EuNi2As2 (I4/mmm): theory against experiment

Lattice constant c
- calculated, GGA-PBE: 10.14 Å
- measured: 10.091 Å (tetragonal ThCr2Si2-type, single crystal, 300 K, diffraction)
- measured: 10.047 Å (tetragonal ThCr2Si2 type, single crystal, 2 K, single-crystal neutron diffraction)

Lattice constant a
- calculated, GGA-PBE: 4.109 Å
- measured: 4.114 Å (tetragonal ThCr2Si2-type, single crystal, 300 K, diffraction)
- measured: 4.101 Å (tetragonal ThCr2Si2 type, single crystal, 2 K, single-crystal neutron diffraction)